Calculated properties

Task: estimate the r²SCAN result for Fe₃GaSe₂ (space group P6₃/mmc, #194) (remark: the magnetic order is undecided).
Answer: max. atomic moment 3.14 μ_B, μ_0M_s 0.88 T, modulus of the electron spin polarization P(EF) 69 % and energy gain of the FM state over the most stable alternative spin configuration 0.0 meV per magnetic atom

Q: What does r²SCAN give for CeOsSi (space group P4/nmm, #129)?
A: The mean atomic volume is 20.4 A^3/atom.
Experimentally, it has a volume of 20.02 Å³/atom (diffraction).

Task: estimate the r²SCAN+rVV10 result for Bi4GeTe7 (space group P-3m1).
Answer: magnetic moment 0.00 μB per atom

Task: estimate the r²SCAN result for a neutral vacant Sr site (VSr) in KSr₂Ir₆Si₆ (space group Fmmm, #69) (Sr-rich).
Answer: ΔEf 3.63 eV

Task: estimate the r²SCAN+rVV10 result for HgAl₂GeAs₄ (space group I4̄2m, #121).
Answer: mean atomic volume 23.7 A^3/atom

Q: What does r²SCAN give for a (101̄2) slab of La₅CSb₃ (space group P6₃/mcm, #193)?
A: The E_surf is 0.89 J/m^2.

Task: estimate the r²SCAN result for Hf₁₂Co₁₅Al₃₂ (space group P4/mmm, #123).
Answer: magnetic moment 0.10 μB per atom

Q: What does r²SCAN give for Ti₃BO (space group Cmcm, #63)?
A: The mean atomic volume is 11.5 A^3/atom.

Task: estimate the HSE result for C₁₇H₂₃ (space group P3̄, #147).
Answer: calculated smallest valence-to-conduction band separation at the same k-point 3.26 eV

Task: estimate the r²SCAN result for a (0001) slab of Ba₇Ta₆O₂₁ (space group R3̄m, #166) (slab: large).
Answer: adsorption energy E_ads of H at the r2SCAN level 0.57 eV

Task: estimate the HSE result for SrBi₇V₈O₃₂ (space group P1, #1).
Answer: calculated electronic band gap Eg with SOC included 1.18 eV

Q: What does r²SCAN give for SrLaN₃ (space group Cmcm, #63)?
A: The B0 is 76 GPa.

Task: estimate the r²SCAN+U result for NiTh(BO₃)₂ (space group R3̄, #148).
Answer: rigidity modulus 51 GPa and elastic modulus (E) 138 GPa

Q: What does r²SCAN give for a (101̄2) slab of Cr₂GeC MAX phase?
A: The workfunction is 4.37 eV.

Q: What does r²SCAN+U give for Cu₁₃O₇ (space group P1̄, #2)?
A: The B0 is 101 GPa.

Task: estimate the HSE06+D3 result for AuIn₁₁Si₁₂Se₃₆ (space group P1, #1).
Answer: calculated VBM–CBM gap 0.98 eV

Task: estimate the r²SCAN result for a (111) slab of C15 TiCr₂ (non-spin-polarized).
Answer: workfunction 3.05 eV

Task: estimate the r²SCAN result for Hf₃Al₃C₅ (space group P6₃/mmc, #194).
Answer: mean atomic volume 11.9 A^3/atom

Task: estimate the G₀W₀@r²SCAN (with r²SCAN's spin-orbit coupling added) result for Ag₂S₂O₇ (space group C2/c, #15).
Answer: calculated minimum direct band gap (G0W0+SOC) 5.64 eV and calculated offset of the smallest direct gap above the band gap in G0W0 with SOC 0.19 eV

Q: What does the study of a defect (r²SCAN+rVV10, against HSE06's band edges) give for a substitutional P impurity at the S site (PS) in BiW₂S₄Cl₃ (space group P312, #149)?
A: The defect formation energy at mid-gap under the most favorable growth conditions is 0.76 eV.

Task: estimate the r²SCAN result for MgBe₂F₆ (space group C2/c, #15).
Answer: calculated VBM–CBM gap 8.32 eV

Task: estimate the r²SCAN result for the (010) surface of Ca7Mn16SiAs16 (space group Cm).
Answer: E_surf 0.89 J/m^2

Q: What does r²SCAN+rVV10 give for Be₂InAsTe₂ (space group Cc, #9)?
A: The mean atomic volume is 24.1 A^3/atom.

Q: What does r²SCAN+rVV10 give for BaLa₂ZnTe₅ (space group I4/mcm, #140)?
A: The mean atomic volume is 32.9 A^3/atom.

Task: estimate the HSE result for Sr₃ZnIn₈I₃₂ (space group P1, #1).
Answer: calculated VBM–CBM gap 2.45 eV

Q: What does r²SCAN give for Bi2UO6 (space group P-3m1)?
A: The ρ is 9.99 g cm⁻³, the energy relative to competing phases is 22 meV per atom and the atomisation energy per atom is 5.21 eV/atom.

Task: estimate the r²SCAN result for KZnH3 (space group P212121).
Answer: formation enthalpy -0.24 eV/atom

Q: What does r²SCAN give for Pt₃Ga₂GeSi₃ (space group Imm2, #44)?
A: The rigidity modulus is 30 GPa and the elastic modulus (E) is 85 GPa.

Q: What does r²SCAN give for Mn5Pt6Sb5 (space group I-4)?
A: The ρ is 11.06 g cm⁻³, the energy relative to competing phases is 110 meV per atom, the atomisation energy per atom is 4.46 eV/atom and the DOS(EF) is 0.42 per eV per atom.

Task: estimate the r²SCAN result for Ti₂₁Ge₁₁ (space group Amm2, #38).
Answer: rigidity modulus 80 GPa and elastic modulus (E) 200 GPa

Task: estimate the r²SCAN+rVV10 result for Ba₂TeCl₂ (space group I4/mmm, #139).
Answer: formation enthalpy -2.53 eV/atom

Q: What does r²SCAN give for Li₂CrO₄ (space group R3̄, #148)?
A: The mean atomic volume is 12.4 A^3/atom.
Measurements on it find a volume of 12.68 Å³/atom (diffraction).